Computed values

According to r2SCAN+D3(BJ), LiCoCl3 in Cmc2_1, #36 (FM) has a maximum local spin moment of 2.577 μ_B. According to PET-OMAD-S (machine-learned potential), Ga5NP2As2 in R3m has a polycrystalline shear modulus in the Voigt-Reuss-Hill approximation of 39.95 GPa, a Young's modulus (Voigt–Reuss–Hill average) of 102.8 GPa, a c11 of 135.1 GPa, a c12 of 59.49 GPa, a c13 of 41.62 GPa and a c33 of 167.2 GPa. At the PBEsol level, Ti2Ni3Rh3 in R-3m shows a ΔHf of -0.5 eV per atom. According to PBEsol, Ag3GeF7 in R3m (on the lattice of Ag3TiF7) has a strong-absorption edge at α = 10 × 10⁴ cm⁻¹ of 2.994 eV, a reflectance (589 nm) of 11.26 %, a refractive index n (λ = 589 nm) of 1.972, an extinction coefficient at 589 nm of 0.238, a refractive index n (λ = 193 nm) of 1.791 and an extinction coefficient at 193 nm of 0.436. At the r²SCAN level, Sr3LaTa2Fe2O12 in P1 (spins ferromagnetic) shows a ΔHf of -3.0 eV per atom. According to MN15-L, T-phase bismuth iron oxide has a magnetization M of 0.0 μ_B/atom. Measurements on BiFeO3 (perovskite) find a saturation moment per atom of 0.01 μB (in a saturating field, 5 K, weak ferromagnetism of canted antiferromagnet, epitaxial film, SQUID magnetometry). At the r²SCAN level, CaLa2Nb2O9 in I4/mmm, #139 shows a calculated energy gap of 2.0 eV. According to PBEsol, zinc-blende Si0.5Sn0.5 (+1.5% biaxial strain in (111), no Poisson relaxation) has a lowest Γ-point phonon frequency excluding acoustic modes (imaginary reported as negative) of 332.1 cm-1. According to PBEsol, Ir2CoAl3 in P4/mmm, #123 has a transverse elastic wave velocity in the polycrystal of 3.381 km/s and a Debye temperature derived from elastic moduli of 479.6 K. At the r²SCAN level, Th4N2Bi2SO in C222, #21 shows a calculated energy gap of 0.5 eV. According to HSE06, Pd4Ni in I4/mmm has a calculated energy gap of 0.0 eV. According to r²SCAN, CrIr3 in P6_3/mmc, #194 (remark: doubtful) has a mL (most magnetic element) of 0.071 μ_B. At the MGGAC level, Sr5Pt4 in C2/m shows a DOS within ~0.2 eV of EF of 0.359 states/eV per atom. According to r2SCANh, Hg3STe2 in P1, #1 has a calculated energy gap of 1.9 eV. According to HSE06+D3(BJ), Pt2PdSe6 in P-31c has a DOS within ~0.4 eV of EF of 0.209 states/eV per atom. At the r2SCAN+rVV10 level, C14 TiCr2 in P6_3/mmc, #194 shows a DOS within ~0.4 eV of EF of 0.664 states/eV per atom. According to N12, MgTaIr2 in Fm-3m, #225 has a ΔHf of -0.5 eV per atom. At the HSE06 level, ScCrO4 in I41/amd (started as Fddd) shows a magnetization M of 0.2 μ_B/atom. At the HISS level, Ni5Sn in R32, #155 (ISPIN = 1) shows an atomic volume of 12 Å³/atom. According to PBEsol, Fe2CoGe in F-43m, #216 (+2% axial strain in the [001] direction) has a magnetization M of 1.3 μ_B/atom. When unstrained Fe2CoGe (F-43m) is measured, the saturation moment per atom is 1.35 μB (polycrystal, 5 K, SQUID magnetometry at 5 T). At the GW (G0W0@r2SCAN) level, germanium oxide in C2/m, #12 shows a calculated energy gap of 4.7 eV. In experiments on GeO2 (rutile, P42/mnm), the optical gap is 5.35 eV (direct-allowed transition). According to evGW0@r2SCAN, trirutile lithium hexafluorotitanate (+2.4% biaxial strain parallel to (100)) (remark: doubtful: the cell may not be fully relaxed) has a calculated energy gap of 9.6 eV. According to PBEsol, FePt5 in C2/m (-1% biaxial strain in the (100) plane) has a lattice parameter along the a axis of 12.13 Å, a lattice constant b of 2.708 Å, a unit cell dimension c of 5.423 Å, a density of 19.74 g cm⁻³, an average distance from each atom to its closest neighbor of 2.681 Å and a minimum first-shell coordination distance d_min of Fe of 2.684 Å. According to rev-vdW-DF2, CaIrGaSn in Cmc21 (at 2 GPa) has a DOS within ~0.2 eV of EF of 0.474 states/eV per atom. According to PBEsol, CoPtNi2Al4 in I4mm, #107 has a compression modulus of 183 GPa. According to r²SCAN, RuNi3Al4 in P4/mmm, #123 has a c33 of 255.1 GPa, a c44 of 133.8 GPa, a polycrystalline Poisson's ratio ν (Hill average) of 0.294, a polycrystalline longitudinal sound velocity of 6.830 km/s, a transverse elastic wave velocity in the polycrystal of 3.689 km/s and a Debye temperature derived from elastic moduli of 533.4 K. At the PET-OMAD-S (machine-learned potential) level, In8AlGaAs10 in Cm (+2% uniaxial strain along [010]) shows an atomic volume of 27 Å³/atom. At the r²SCAN level, Au3In in I4/mmm shows a density of 15.90 g cm⁻³, an average distance from each atom to its closest neighbor of 2.945 Å, a lattice parameter along the a axis of 4.165 Å, a unit cell dimension c of 8.497 Å and an In-site bond length averaged over the 8 nearest neighbours of 2.960 Å. At the WC level, Ga4AlBP4Sb2 in Cm shows a calculated energy gap of 0.8 eV. At the MACE-MPA-0 (machine-learned potential) level, La2ErAg in I4/mmm, #139 shows a ΔHf of -0.1 eV per atom. According to r²SCAN, iridium monosilicide in P6_3/mmc, #194 has a ΔHf of -0.6 eV per atom. In experiments on IrSi (Pnma), the formation enthalpy is -133.89 kJ/mol, or -0.69383 eV/atom. At the PBEsol level, KFeO3 in Pm-3m, #221 shows a maximum local spin moment of 2.430 μ_B, a polycrystalline Poisson's ratio ν (Hill average) of 0.207, a polycrystalline longitudinal sound velocity of 7.651 km/s, a transverse elastic wave velocity in the polycrystal of 4.651 km/s and a Debye temperature derived from elastic moduli of 694.8 K.